Zr$_2$HfPb$_3$O$_9$ in #65 / PBEsol / calculated electronic band gap 2.38 eV
Ga$_4$PAs$_3$ in #38, lattice fixed to that of In$_4$PAs$_3$ / B3PW91 (remark: doubtful: the run may have ended in a false, metastable or unconverged electronic or spin state) / calculated electronic band gap 0.55 eV [experimental value: Ga4PAs3 (alloy, F-43m): band gap = 1.72 eV (film, photoluminescence)]
antifluorite rubidium selenide / GW (G0W0 from PBE) / calculated electronic band gap 3.43 eV
Cs2CuScCl6 in P-3m1 / HSE06 / calculated electronic band gap 3.58 eV
Sc3AlN4 in Cmmm, +1.6% biaxial strain in the (001) plane / PBE / calculated electronic band gap 0.28 eV
AlIn$_2$ScO$_6$ in #146, +2% strain applied along the [0001] axis / PBE0 / calculated electronic band gap 4.95 eV
defect pyrochlore W$_2$CsO$_6$, (001) in-plane biaxial strain of +1% / PBEsol / calculated electronic band gap 0.00 eV
tungsten trisulfide in #14 / PBE / calculated electronic band gap 0.84 eV
SiGe in #11, (001) in-plane biaxial strain of -2% / HSE06 / calculated electronic band gap 0.75 eV [experimental value: Si0.5Ge0.5 (alloy, amorphous): optical gap = 1.45 eV (film, hydrogenated a-Si,Ge:H, about 50 at.% Ge, glow discharge, Tauc plot)]
CdZnTe2 in R3m / WC / calculated electronic band gap 0.71 eV
Al$_3$In$_2$P$_3$As$_2$ in #160, (0001) in-plane biaxial strain of +1.6% / PBEsol / calculated electronic band gap 1.30 eV
2H-tungsten diselenide, -3.6% [0001] uniaxial strain, lateral dimensions fixed / r2SCAN / calculated electronic band gap 0.79 eV [experimental value: unstrained WSe2 (P63/mmc): band gap = 1.2 eV (indirect)]
BiAuCl$_4$ in #12 / PBEsol0 / calculated electronic band gap 2.41 eV
Pb$_2$SiN$_2$Cl$_2$ in #12 / HSE06 / calculated electronic band gap 3.48 eV
Sn$_7$Cu$_3$Ni$_4$ in #156 / LDA / calculated electronic band gap 0.00 eV
Mg$_2$CaAs$_2$ in #164 / GW (G0W0 from PBE) / calculated electronic band gap 2.11 eV
ZrWS$_3$Se in #156, pressure: 6 GPa / rev-vdW-DF2 / calculated electronic band gap 0.00 eV
rocksalt zinc oxide, strained +3% in shear between [110] and [001] / PBE / calculated electronic band gap 0.66 eV [experimental value: unstrained ZnO (hexagonal): band gap = 3.3 eV (298 K, direct, approximate)]
WZrSiN in #160, lattice fixed to that of ZrTaSiN / PBE / calculated electronic band gap 0.00 eV
ZnGeS2 in P4mm, #99, cell parameters taken from ZnSnS2 / r2SCAN / calculated electronic band gap 0.00 eV
high-temperature tetragonal niobium oxyphosphate, (001) in-plane biaxial strain of -2% / r2SCAN / calculated electronic band gap 3.87 eV
Zn$_3$SSe$_2$ in #119 / optB88-vdW / calculated electronic band gap 1.38 eV
GaLiCs$_2$H$_4$F$_2$ in #12, +1% strain applied along the [001] axis / LDA / calculated electronic band gap 2.25 eV
aluminum phosphide in #216, lattice fixed to that of AlAs / GW (G0W0 from LDA) / calculated electronic band gap 2.47 eV [experimental value: unstrained AlP (sphalerite, F-43m): band gap = 2.5 eV (298 K)]